At the SevenNet-0 (machine-learned potential) level, tetragonal BaO2 (space group I4/mmm) (+2.4% biaxial strain in the (001) plane, other dimensions held) (remark: without LO-TO splitting) shows an ω_max(Γ) of 852 cm-1. In the lab, unstrained BaO2 (I4/mmm) shows a highest zone-centre phonon of 843 cm⁻¹ (powder, Raman).
At the PET-OMAD-S (machine-learned potential) level, SrZn2As2 (space group P-3m1, no. 164) shows a C44 of 29.80 GPa, a Poisson's ratio νH in the Hill approximation of 0.249, a vL (polycrystal) of 4.308 km s⁻¹, an aggregate shear-wave velocity VS of 2.491 km s⁻¹ and a Debye temperature ΘD from the average sound velocity of 294.6 K.